Calculated properties

PbAl₂B₂O₇ in R32 / r2SCAN+rVV10 (remark: doubtful) / electron effective mass m*: 1.70 m_0
BaTiTe2H2 in Pmm2 / revPBE / calculated bandgap energy: 0.31 eV
alpha-cristobalite GeO2 in P41212 / PET-OMat-S+D3(BJ) (machine-learned potential) / atomic volume: 14.6 Å³/atom [measured: GeO2 (P42/mnm): volume 9.22 Å³/atom (diffraction)]
Ge₂SbAlTe₅ in P3m1 / vdW-DF-C09 (remark: doubtful: it includes the strain energy of another functional's geometry) / ΔHf: -0.19 eV/atom
AgMnFeF₆ in P321 / PBE+U / atomic volume: 14.7 Å³/atom
Ba₂HfPbO₆ in Cmmm, at the lattice parameters of Sr₂HfPbO₆ / PBEsol (remark: doubtful) / harmonic mean of the directional hole effective masses: 0.553 m_0
LiNb₂AgO₆ in R32, +2% uniaxial deformation along [0001], cell otherwise fixed / PBEsol / E(ε) − E(0): 3.165 meV atom⁻¹ / uniaxial normal stress (compression negative): 5.070 GPa
RuCo₂NiSi₈ in P2/m / PBEsol (remark: doubtful: it includes the strain energy of another functional's geometry) / ΔHf: -0.49 eV/atom
Ga₃AsSb₂ in I-4m2, +2.4% strain applied along the [001] axis / PBE / E(ε) − E(0): 2.907 meV atom⁻¹ / uniaxial normal stress (compression negative): 1.466 GPa
CoCu in Imma / MEAM (force field) / aggregate shear-wave velocity VS: 2.846 km s⁻¹ / Debye temperature ΘD from the average sound velocity: 419.1 K
Hf4Zr2CP5 in Cm / MACE-MPA-0 (machine-learned potential) / K0: 138 GPa
Ca₂ScTaO₆ in P4/mmm / PBEsol / ΔHf: -3.15 eV/atom
CdCo₂Al₂O₇ in C2/c / PBE+U / lattice parameter along the a axis: 13.13 angstrom / length of lattice vector b: 9.253 angstrom / unit-cell parameter c: 5.417 angstrom / ∠(a, c) of the conventional cell: 107.9 °
Mg2CdPI2Cl in P4/mmm / PET-OMAD-S (machine-learned potential) / Hill shear modulus: 31.12 GPa / Hill Young's modulus EH: 78.30 GPa / C11: 99.84 GPa / C12: 33.10 GPa / C13: 29.76 GPa / C33: 100.7 GPa
W2Ti in I4/mmm / PBEsol / ρ0λ within the basal plane: 5.412 10⁻¹⁶ Ω m² / ρ × λ parallel to the c axis: 11.89 10⁻¹⁶ Ω m²
δ-WN in P-6m2 / PBE / C13: 257.8 GPa / C33: 692.0 GPa / C44: 109.7 GPa
ordered Sc₀.₅Ga₀.₅N in P4/mmm, -2.4% strain applied along the [100] axis / PBEsol / atomic volume: 10.3 Å³/atom
ScCdInO₄ in R3m, at 7.5 GPa / r2SCAN / electron effective mass m*: 0.29 m_0
Hf₂NS in P4/mmm / PET-OMAD-S (machine-learned potential) / Hill shear modulus: 89.83 GPa / Hill Young's modulus EH: 232.5 GPa / C11: 302.2 GPa / C12: 195.8 GPa / C13: 62.00 GPa / C33: 450.6 GPa
WTcO₆ in P4/mmm / optB88-vdW / ΔHf: -1.99 eV/atom
TiNbGeSi₃ in C2, -0.5% strain applied along the [100] axis / r2SCAN (remark: doubtful: it includes the strain energy of another functional's geometry) / E(ε) − E(0): 1.339 meV atom⁻¹
zinc oxide / MACE-MPA-0 (machine-learned potential) / ΔHf: -1.57 eV/atom [measured: formation enthalpy -348.28 kJ/mol (298.15 K)]
Sm₂Fe₉Co₆Al₂ in R-3m / PBE / lattice parameter along the a axis: 8.415 angstrom / unit-cell parameter c: 12.58 angstrom
LaY in P-6m2, at 2 GPa / PBE (remark: without LO-TO splitting) / ω_max(Γ): 103 cm⁻¹